Computed values

r2SCAN run on Ca₂SbAu in I4/mmm, No. 139 finished: mean atomic volume = 26.2 Å³ per atom
PBEsol run on NaSbW2O8 in I-4 finished: mean atomic volume = 12.7 Å³ per atom
r2SCAN run on Cr₄Al intermetallic in C2/m, No. 12 finished: mean atomic volume = 11.8 Å³ per atom
HSE06 run on LaAg₄ intermetallic in I4/mmm, No. 139 finished: mean atomic volume = 22.3 Å³ per atom
PBEsol run on B₃N₂As in I4̄m2, No. 119, P = 2.5 GPa finished: mean atomic volume = 8.1 Å³ per atom
HSE12 run on MgGaAlSeS₂Te in P1, No. 1, under biaxial strain of +0.8% in the (001) plane finished: mean atomic volume = 25.7 Å³ per atom
PBEsol run on La2CCl in R-3m finished: mean atomic volume = 22.7 Å³ per atom [measured: volume 23.54 Å³/atom (diffraction)]
PBEsol run on rhenium silicide Re₃Si in Pm3̄n, No. 223 finished: mean atomic volume = 14.1 Å³ per atom
optB88-vdW run on hafnium tin carbide Hf₃SnC in Pm3̄m, No. 221 finished: mean atomic volume = 18.4 Å³ per atom
LDA run on TiSiO₄ in I4̄, No. 82, under biaxial strain of +1.5% in the (001) plane finished: mean atomic volume = 20.4 Å³ per atom
rVV10 run on monoclinic GaTe, +3% axial strain in the [010] direction finished: mean atomic volume = 31.7 Å³ per atom [measured: unstrained GaTe (C2/m): volume 29.94 Å³/atom (diffraction)]
PET-OMat-S (machine-learned potential) run on ordered Sn₀.₄Si₀.₄Ge₀.₂ in R3m, No. 160, -1.6% axial strain in the [0001] direction finished: mean atomic volume = 26.8 Å³ per atom
LDA run on copper mercury gallium telluride CuHg₂GaTe₄ in I4̄, No. 82 finished: mean atomic volume = 29.9 Å³ per atom
LDA run on InAlTe3 in P21/m finished: mean atomic volume = 32.8 Å³ per atom
r²SCAN+rVV10 run on ordered Ta₀.₅Nb₀.₅OBr₂I in Cm, No. 8 finished: mean atomic volume = 27.7 Å³ per atom
PBEsol run on Cd4Co in I4/m finished: mean atomic volume = 18.1 Å³ per atom
r²SCAN+D3(BJ) run on skippenite (Bi₂Se₂Te) in R3̄m, No. 166, under biaxial strain of +0.75% in the (0001) plane finished: mean atomic volume = 31.0 Å³ per atom [measured: unstrained Bi2Se2Te (R-3m): volume 29.43 Å³/atom (diffraction)]
PET-OMat-S (machine-learned potential) run on Cd₃Zn₃S₂Se₄ in P3m1, No. 156 finished: mean atomic volume = 25.5 Å³ per atom
HISS run on hafnium nickel silicide HfNiSi in P4/nmm, No. 129 finished: mean atomic volume = 14.6 Å³ per atom
PBEsol run on V₂Pd intermetallic in P4/nmm, No. 129 finished: mean atomic volume = 13.5 Å³ per atom
HSE06 run on L10 AuCu in P4/mmm, No. 123, -2% axial strain in the [100] direction finished: mean atomic volume = 14.7 Å³ per atom [measured: unstrained AuCu (P4/mmm): volume 14.39 Å³/atom (diffraction)]
PBEsol run on CdI2-type PdTe₂, +2% axial strain in the [112̄0] direction finished: mean atomic volume = 24.0 Å³ per atom [measured: unstrained PdTe2 (P-3m1): volume 23.90 Å³/atom (113 K, diffraction)]
r2SCAN run on ordered In₀.₅Al₀.₅N in P3m1, No. 156, +1.5% axial strain in the [0001] direction finished: mean atomic volume = 13.0 Å³ per atom
PBEsol run on ordered In₀.₅Ga₀.₅S in Pmn2₁, No. 31, -2.4% axial strain in the [010] direction (remark: doubtful: it relaxed to a cell whose proportions differ from the given one's by over 8%) finished: mean atomic volume = 21.3 Å³ per atom